DFT results

crystal	space group	system	method	remark	result	expt.
Li3Fe2O5	No. 2	-	r2SCAN+U	-	calculated density 4.09 g/cm3; energy relative to competing phases 3 meV atom⁻¹	-
In2CrTe4	No. 164	-	HSE06 hybrid DFT	-	calculated VBM–CBM gap 0.00 eV	-
spinel MnCr2S4	-	-	HSE06 hybrid DFT	-	calculated min. direct gap 2.58 eV	-
NiCo3S4	No. 12	-	r2SCAN+rVV10	-	calculated density 5.47 g/cm3; energy relative to competing phases 12 meV atom⁻¹; energy of cohesion 4.51 eV per atom; DOS at EF 0.39 per eV per atom	-
FeTaO4	No. 109	-	r2SCAN+U	-	calculated density 7.47 g/cm3; energy relative to competing phases 19 meV atom⁻¹	-
Sr2CuNiCoFeN4	No. 99	-	r2SCAN meta-GGA	the magnetic order is undecided	largest atomic magnetic moment 3.01 μB; volume magnetization μ0M 0.45 T; abs((N_↑ − N_↓)/(N_↑ + N_↓)) at EF 36 %; FM stabilisation energy against the most favourable competing order 0.0 meV per magnetic atom	-
PrZrCl7	No. 2	-	r2SCAN+rVV10	4f moments left out	magnetic moment 0.00 μ_B/atom	-
NiPt	No. 166	-	r2SCAN meta-GGA	the magnetic order is undecided	largest atomic magnetic moment 1.01 μB; volume magnetization μ0M 0.49 T; abs((N_↑ − N_↓)/(N_↑ + N_↓)) at EF 41 %	Ni0.5Pt0.5 (alloy, Fm-3m): ordered moment = 0.28 μB (for Ni, magnetic diffuse neutron scattering); NiPt (disordered, Fm-3m): saturation moment per atom = 0.25 μB (disordered, vibrating sample magnetometer)
Ba4CuN3	No. 12	-	r2SCAN meta-GGA	-	enthalpy of formation -0.51 eV per atom	-
LaNbS4	No. 13	-	PET-MAD, harmonic, on a structure that the potential relaxed and DFT didn't	-	lowest Γ-point optical phonon frequency from a machine-learned potential (negative if imaginary) 67 1/cm; ML-potential frequency of the top Gamma-point phonon excluding the LO shift 430 1/cm; lowest phonon frequency at cell-doubling wavevectors from a machine-learning potential (negative if imaginary) 42 1/cm; largest imaginary phonon frequency from a machine-learning potential (given as negative, 0 if none) 0 1/cm; maximum phonon frequency (machine-learning potential) 437 1/cm; average phonon frequency from a machine-learning interatomic potential 202 1/cm	-
Zn3TeS2	No. 9	-	r2SCAN meta-GGA	-	bulk elastic modulus 66 GPa	-
Zn2Ti2O5	No. 8	-	r2SCAN+U	-	volume per atom 11.6 Å³ per atom	-
Al2SbAs	I-42d	-	r2SCAN meta-GGA	-	calculated density 4.01 g/cm3; energy relative to competing phases 20 meV atom⁻¹; energy of cohesion 3.58 eV per atom	-
Tb3Cr3Ge2Te2	No. 99	-	r2SCAN meta-GGA	4f moments left out; the magnetic order is undecided	largest atomic magnetic moment 3.82 μB; volume magnetization μ0M 0.21 T; abs((N_↑ − N_↓)/(N_↑ + N_↓)) at EF 20 %; FM stabilisation energy against the most favourable competing order -319.8 meV per magnetic atom	-
Sc3WN5	No. 12	-	r2SCAN meta-GGA	-	volume per atom 12.2 Å³ per atom	-
Zn3CrN4	No. 121	-	HSE06 hybrid DFT	-	calculated min. direct gap 2.22 eV	-
(10-11) ordered TiTa0.5Nb3.5Te8 surface	No. 187	-	r2SCAN+rVV10	-	E_surf 0.83 J m-2	-
(101) Cs3Li2InSn3 surface	No. 62	-	r2SCAN meta-GGA	-	valence band maximum below the vacuum level 1.76 eV	-
MnCoGe	No. 129	-	r2SCAN meta-GGA	-	enthalpy of formation -0.20 eV per atom	-
Cr2Mn3H5	No. 83	-	r2SCAN meta-GGA	-	calculated density 6.43 g/cm3; energy of cohesion 2.84 eV per atom; DOS at EF 0.32 per eV per atom	-
TiNi5Ge	P63/mmc	-	r2SCAN meta-GGA	-	enthalpy of formation -0.20 eV per atom	-
ZrSi2N4	No. 144	-	r2SCAN meta-GGA	-	volume per atom 12.1 Å³ per atom	-
Fe3MoO6	No. 148	-	HSE06 hybrid DFT	-	calculated VBM–CBM gap 0.54 eV	-
CoPd7Ga4	No. 6	double counting: fixed, bands: pbesol, kelvin: 600	PBEsol+DMFT at 600 K with a fixed double counting, paramagnetic	-	paramagnetic DMFT band gap 0.0 eV; DMFT quasiparticle mass enhancement m*/mb 2.06; coefficient of the T-linear electronic heat capacity per formula unit in DMFT 31.2 mJ/(mol K²); largest screened local moment along one axis from paramagnetic DMFT 1.12 μB; maximum DMFT instantaneous local moment √⟨m_z²⟩ 1.69 μB	-